First-principles data

According to PBE0@PBE, a neutral Se-on-Sn antisite (next to 6 Se) in ordered SnS₀.₅Se₁.₅ in No. 156 (24 atoms per supercell) has a theoretical max. energy gap near E_F of 1.856 eV and a theoretical ε(lowest unoccupied) − ε(highest occupied) of 1.856 eV.
According to MACE-MPA-0 (machine-learned potential), the orthorhombic nickel monosilicide (100) surface in No. 62 (5.1 Å thick) has a surface energy per unit area of 1.99 J m⁻².
At the DFT (PBEsol) level, Y substituting for Mg (site 1 of 2) in MgZn₂O₃ in No. 156 (on 1 of 6 sublattice sites) shows a substitution energy of -0.55 eV.
According to DFT (PBE), MgZnSnGeN4 in P1 has a volume per atom of 13.0 Å³/atom.
At the PBE+D3 level, Sb2Se3 in Pnma shows a ΔE_f of -0.27 eV/atom. In experiments on it, the formation enthalpy is -128 kJ/mol (at 298.15 K, by direct synthesis calorimetry).
According to DFT (PBE), a slab cut parallel to the (001) plane of hafnium carbide (HfC) (around 14 angstroms thick, outermost hafnium swapped out for niobium) has an electronic density of states near the Fermi level (within about 0.2 eV) of 0.200 states/eV per atom.
At the optB88-vdW level, the Hf₂ZrCN₂ (101̄0) surface in No. 164 (11.3 Å thick) shows a WF of 4.03 eV.
According to hybrid DFT (HSE06), ordered SrHf₀.₅Zr₀.₅O₃ in No. 127 has a theoretical energy gap of 5.45 eV.
At the DFT (PBE) level, the TaWN₂ (112̄0) surface in No. 156 (7.6 Å thick) (remark: doubtful: it includes the strain energy of another functional's geometry) shows a surface energy per unit area of 1.26 J m⁻².
According to DFT (PBE), the BeGeAs₂ (112̄0) surface in No. 160 (3.9 Å thick) has an electron affinity of 4.39 eV.
At the DFT (r2SCAN) level, Pb₃Si₂GeC₆ in No. 157 shows a volume per atom of 14.4 Å³/atom.
According to DFT (PBE), the (100) surface of Li2ScInO4 in I-4m2 (6.4 Å film) (remark: doubtful: it includes the strain energy of another functional's geometry) has a surface energy per unit area of 0.69 J m⁻².